Computed values

Compound & Space group & Case & Functional & Remark & Result & experimental value \\
\hline
spinel Si3N4 & - & +0.75% biaxial strain parallel to (001) & non-SCC DFTB (tight binding) & - & strain energy per atom -18.08 meV/atom; average of the two in-plane principal stresses (tension taken as positive) -12.06 GPa & - \\
LaAgSTe & P21/c & +0.8% biaxial strain parallel to (010) & PBE0@PBE & - & calculated min. direct gap 2.158 eV & - \\
TaReS2Te2 & P3m1 & - & PBE+D3(BJ) & - & volume 21 Å^3/atom & - \\
MnBiGaTe4 & - & sheet & rSCAN & doubtful & E_vac − EF 5.0 eV & - \\
tetradymite-type Sb2SeTe2 & R-3m & +3.6% uniaxial deformation along [0001] & r2SCAN+D3(BJ) & - & calculated band-gap energy 0.4 eV & unstrained Sb2SeTe2 (R-3m): band gap = 0.34 eV (296 K, optical transmission) \\
ordered Sb2Se0.75Te0.25 & P3m1 & - & PBE+D3(BJ) & - & ΔHf -0.1 eV/atom & - \\
AlB7N6P2 & Pm & - & PBEsol+D3(BJ) & - & density of states within about 0.4 eV of the Fermi energy 0.117 states/eV per atom & - \\
InN & P-6m2 & - & DFT-PBE & - & volume 14 Å^3/atom & InN (P63mc): volume = 15.39 Å³/atom (diffraction) \\
MoSeTe & P-3m1 & +2.4% biaxial strain parallel to (0001) & rev-vdW-DF2 & - & lattice parameter a 3.500 Å; cell length c 13.40 Å; D_calc 7.067 g/cm^3; average nearest-neighbor distance 2.628 Å; minimum first-shell distance around Se 2.576 Å; longest Se bond length in the first coordination shell 2.576 Å & - \\
zinc-blende ZnS & F-43m & - & LDA (VWN) & - & calculated min. direct gap 1.896 eV & band gap = 3.54 eV (β, 300 K) \\
Zr2TiMoN4 & I-4m2 & +2% biaxial strain parallel to (001) & DFT-r2SCAN & - & volume 11 Å^3/atom & - \\
ordered InP0.5Sb0.5 & R-3m & - & PET-OMat-S (machine-learned potential) & - & volume 25 Å^3/atom & - \\
GeSi5C5Sn & P3m1 & +1% biaxial strain parallel to (0001) & DFT-PBE & - & lattice strain perpendicular to the (0001) planes -0.525 % & - \\
B6P3AsSb2 & Pm & - & SevenNet-0 (machine-learned potential) & - & compression modulus 127 GPa & - \\
ordered WS1.5Se0.5 & R3m & - & PBE+D3(BJ) & - & calculated min. direct gap 1.457 eV & - \\
PbGeSi4N8 & R3m & - & HSE06@PBE & - & calculated min. direct gap 2.139 eV & - \\
MnSnTa2O8 & C2/m & +2.4% biaxial strain parallel to (100) & DFT-PBEsol & - & net spin moment 0.4 μB per atom & - \\
YAg4In & F-43m & -1.5% biaxial strain in the (001) plane & DFT (LDA) & - & D_calc 9.506 g/cm^3; average nearest-neighbor distance 2.817 Å; minimum first-shell distance around Ag 2.656 Å; longest Ag bond length in the first coordination shell 2.717 Å; lattice strain perpendicular to the (001) planes 1.709 % & - \\
Ga4NP2Sb & P-4m2 & - & DFT-r2SCAN & doubtful: the gap is so narrow that the bands may be crossed or inverted & calculated min. direct gap 0.056 eV & - \\
WTi2SnS8 & C2/m & [001] axis strained by +2%, remaining dimensions unchanged & vdW-DF-cx & - & density of states within about 0.4 eV of the Fermi energy 0.388 states/eV per atom & - \\
Si8C7Ge & Pm & +2.25% uniaxial strain along [001], other dimensions held & DFT-r2SCAN & - & calculated band-gap energy 0.0 eV & - \\
ordered WS0.5Se1.5 & - & atomically thin sheet, uniaxially strained in-plane by -0.8%, normal to a shortest lattice vector & GFN1-xTB (tight binding) & doubtful & effective mass of electrons 0.47 m₀ & - \\
Zn2Hg2S2TeSe & Pm & -1.5% biaxial strain parallel to (001) & DFT-PBE & - & strain energy per atom 3.219 meV/atom; average of the two in-plane principal stresses (tension taken as positive) -1.250 GPa & - \\
Sc2S2Se & P-3m1 & - & PET-OMat-S+D3(BJ) (machine-learned potential) & - & elastic constant C44 1.80 GPa; polycrystalline Poisson's ratio ν (Hill average) 0.377 & - \\
T′-La2CuO4 & I4/mmm & +0.75% shear, axes [100] and [001] & optB88-vdW & - & strain energy per atom 0.095 meV/atom; τ_shear 0.304 GPa & - \\
CdMnTe2 & P3m1 & - & DFT-PBE & not the ground state & effective mass of electrons 1.14 m₀ & - \\
argutite (GeO2) & - & +1% (001) biaxial strain, out-of-plane dimension fixed & GW (G0W0@PBE) & - & calculated min. direct gap 3.354 eV & unstrained GeO2 (rutile, P42/mnm): band gap = 4.68 eV (10 K, optical absorption) \\
alpha-Mg3Bi2 & P-3m1 & - & PET-OMAD-S (machine-learned potential) & - & GH 16.24 GPa; polycrystalline Young's modulus (Hill) 42.74 GPa; elastic constant C11 63.46 GPa; elastic constant C12 33.36 GPa; elastic constant C13 23.48 GPa; elastic constant C33 62.34 GPa & shear modulus = 13.4 GPa (resonant ultrasound spectroscopy), Young's modulus = 36 GPa (by resonant ultrasound spectroscopy) \\
SrMg2Al & P4/mmm & keeping the SrMg2Tl lattice & DFT-PBEsol & - & density of states within about 0.2 eV of the Fermi energy 0.568 states/eV per atom; mean Fermi velocity ⟨vF⟩ 6.361 10⁵ m/s & - \\
Hf3Cr2In3 & P63/mcm & - & DFT-PBE & - & ΔHf 0.1 eV/atom & - \\
AgGaTe2 & Fdd2 & - & DFT-PBEsol & - & calculated band-gap energy 0.3 eV & AgGaTe2 (I-42d): band gap = 1.15 eV \\
SrO & P4/nmm & - & DFT-PBEsol & - & D_calc 5.233 g/cm^3; average nearest-neighbor distance 2.423 Å; lattice parameter a 4.392 Å; cell length c 3.408 Å; d_min(Sr–any atom) 2.423 Å & SrO (cubic, Fm-3m): density = 5.1 g/cm³ (298 K) \\